Computed values

## Pt$_{3}$Cd (space group Pm-3m), -0.8% biaxial strain in the (001) plane
DFT (LDA) results
remark: without LO-TO splitting
highest Γ-point phonon frequency: 206 cm⁻¹

## Ga$_{2}$Al$_{3}$As$_{4}$Bi (space group R3m)
DFT (r2SCAN) results
remark: without LO-TO splitting
highest Γ-point phonon frequency: 372 cm⁻¹

## GST124 (GeSb$_{2}$Te$_{4}$) (space group R3m)
r2SCAN+rVV10 results
remark: without LO-TO splitting
highest Γ-point phonon frequency: 186 cm⁻¹
expt.: GeSb2Te4 (alloy, R-3m): highest zone-centre phonon 172.5 cm⁻¹ (film, Raman scattering at 633 nm)

## yttrium orthoaluminate (YAlO$_{3}$) (space group Pnma), -2.4% biaxial strain in the (001) plane
DFT (PBEsol) results
remark: without LO-TO splitting
highest Γ-point phonon frequency: 760 cm⁻¹

## Ba$_{2}$Sc$_{2}$Si$_{2}$O (space group I4/mmm)
DFT (PBEsol) results
remark: without LO-TO splitting
highest Γ-point phonon frequency: 373 cm⁻¹

## BiInSb$_{2}$S$_{6}$ (space group Cm), at 2 GPa
r2SCAN+D3(BJ) results
remark: without LO-TO splitting
highest Γ-point phonon frequency: 307 cm⁻¹

## SnSi$_{6}$C (space group P3m1)
hybrid DFT (HSE06) results
remark: without LO-TO splitting
highest Γ-point phonon frequency: 624 cm⁻¹

## Mn$_{2}$Ge (space group P6$_{3}$/mmc), +1% biaxial strain in the (0001) plane, other dimensions held
hybrid DFT (HSE06) results
remark: doubtful; without LO-TO splitting
highest Γ-point phonon frequency: 210 cm⁻¹

## Cd$_{2}$SnSiP$_{4}$ (space group I-4), +1.2% biaxial strain in the (110) plane
DFT (r2SCAN) results
remark: without LO-TO splitting
highest Γ-point phonon frequency: 448 cm⁻¹

## B3 magnesium telluride, +0.8% uniaxial strain along [001]
DFT (r2SCAN) results
remark: without LO-TO splitting
highest Γ-point phonon frequency: 239 cm⁻¹
expt.: unstrained MgTe (phase not stated): zone-centre TO phonon 235 cm⁻¹ (300 K, Raman spectroscopy)

## HfSn$_{3}$S$_{4}$Se$_{4}$ (space group P3m1)
r2SCAN+D3(BJ) results
remark: without LO-TO splitting
highest Γ-point phonon frequency: 328 cm⁻¹

## WRu$_{2}$Pd (space group P4/mmm)
DFT (PBEsol) results
remark: without LO-TO splitting
highest Γ-point phonon frequency: 228 cm⁻¹

## Ga$_{4}$NAs$_{2}$Sb (space group I-4)
DFT (r2SCAN) results
remark: without LO-TO splitting
highest Γ-point phonon frequency: 512 cm⁻¹

## AcZn$_{2}$PN$_{4}$ (space group I-42m), +0.75% biaxial strain in the (100) plane
DFT (PBEsol) results
remark: without LO-TO splitting
highest Γ-point phonon frequency: 836 cm⁻¹

## Ti$_{2}$Pt$_{2}$InSb (space group I-42d)
PET-OMat-S (machine-learned potential) results
remark: without LO-TO splitting
highest Γ-point phonon frequency: 255 cm⁻¹

## KLi$_{2}$BN$_{2}$ (space group I4/mmm)
DFT (PBEsol) results
remark: without LO-TO splitting
highest Γ-point phonon frequency: 1686 cm⁻¹

## Ti$_{2}$MoS$_{4}$Se$_{2}$ (space group P-6m2), on the lattice of W2MoS4Se2
rVV10 results
remark: without LO-TO splitting
highest Γ-point phonon frequency: 405 cm⁻¹

## Cu$_{2}$MnSiSe$_{4}$ (space group I-42m)
DFT (PBEsol) results
remark: without LO-TO splitting
highest Γ-point phonon frequency: 390 cm⁻¹

## Sr$_{2}$ScTaO$_{6}$ (space group P4/mmm)
SOGGA results
remark: without LO-TO splitting
highest Γ-point phonon frequency: 849 cm⁻¹

## RbCl$_{2}$ (space group I4/mmm), on the lattice of CsCl2
r2SCAN+D4 results
remark: without LO-TO splitting
highest Γ-point phonon frequency: 366 cm⁻¹

## ordered MgSe$_{0.5}$Te$_{0.5}$ (space group P3m1), at 4.5 GPa
DFT (PBEsol) results
remark: without LO-TO splitting
highest Γ-point phonon frequency: 327 cm⁻¹

## Hg4SSeTe2 (space group P3m1)
DFT (PBEsol) results
remark: without LO-TO splitting
highest Γ-point phonon frequency: 242 cm⁻¹

## AlSb (space group P63/mmc)
DFT (r2SCAN) results
remark: without LO-TO splitting
highest Γ-point phonon frequency: 297 cm⁻¹
expt.: AlSb (F-43m): highest zone-centre phonon 319 cm⁻¹ (infrared reststrahlen reflectivity)

## cubic BaOsO$_{3}$, at 8 GPa
DFT (PBEsol) results
remark: without LO-TO splitting
highest Γ-point phonon frequency: 664 cm⁻¹